First-principles data

Task: estimate the HSE06@PBE result for the rutile SnO$_2$ (100) surface in P4$_2$/mnm, no. 136 (d$_{slab}$ = 7.2 Å).
Answer: VBM depth below vacuum 9.16 eV
In the lab, SnO2 (rutile, P42/mnm) shows an ionisation energy of 8.5 eV.

Task: estimate the WC result for NiAs-type BiNi.
Answer: near-Fermi-level density of states (DOS, window half-width ≈ 0.4 eV) 0.614 states/eV per atom

Task: estimate the r²SCAN result for neutral fluorine at an interstitial site in calcite-type MnCO₃ (40 atoms per supercell).
Answer: total magnetic moment per cell 1 μB and largest on-site spin moment 4.257 μB

Q: What does PBEsol give for ordered Hf$_{0.5}$Ti$_{0.5}$Si$_2$ in F222, no. 22?
A: The volume per atom is 14.8 Å³/atom.

Task: estimate the PBEsol result for the TiN (11$\bar{2}$0) surface in P$\bar{6}$m2, no. 187 (d$_{slab}$ = 8.6 Å).
Answer: average distance from each atom to its closest neighbor 2.029 Å, film thickness t from the outermost nuclear positions 6.891 Å and shortest nearest-neighbor distance 1.913 Å

Task: estimate the PBE result for the (010) surface of Li2TaNbO6 in Amm2 (13.3 Å film).
Answer: VBM depth below vacuum 7.63 eV

Task: estimate the LDA result for the GeNiSi (110) surface in F$\bar{4}$3m, no. 216 (d$_{slab}$ = 7.8 Å).
Answer: calculated E$_{gap}$ 0.00 eV

Q: What does HSEsol give for the ZnNaP (100) surface in P4/nmm, no. 129 (d$_{slab}$ = 10.0 Å)?
A: The calculated E$_{gap}$ is 1.29 eV.